Computed values

GGA-PBEsol gives rock-salt ZrN (space group Fm-3m) a volume of 11.9 Å^3/atom. Measurements on ZrN (Fm-3m) find a volume of 11.99 Å³/atom (diffraction).

r²SCAN predicts that ZrTi3Si4 (space group Cmc21) (-1.5% biaxial strain in the (100) plane) has a volume of 15.2 Å^3/atom.

PBE+D3 gives Ga3AlP4 (gallium aluminum phosphide) (space group Amm2) (at 3 GPa) a volume of 19.9 Å^3/atom.

CHGNet 0.3.0 (machine-learned potential) gives SiC (space group P63/mmc) (-2% uniaxial strain along [11-20]) a volume of 8.3 Å^3/atom. When unstrained SiC (R3m) is measured, the volume is 10.36 Å³/atom (diffraction).

PET-OMAD-S+D3(BJ) (machine-learned potential) predicts that Zn5HgSe3Te3 (space group P3m1) has a volume of 25.2 Å^3/atom.

GGA-PBEsol predicts that Ga3PAs2 (space group P3m1) has a volume of 21.8 Å^3/atom.

MACE-MPA-0 (machine-learned potential) predicts that CrZn2Te3 (chromium zinc telluride) (space group Imm2) has a volume of 30.6 Å^3/atom.

PBE+D3(BJ) gives V2SSe3 (space group P3m1) a volume of 18.1 Å^3/atom.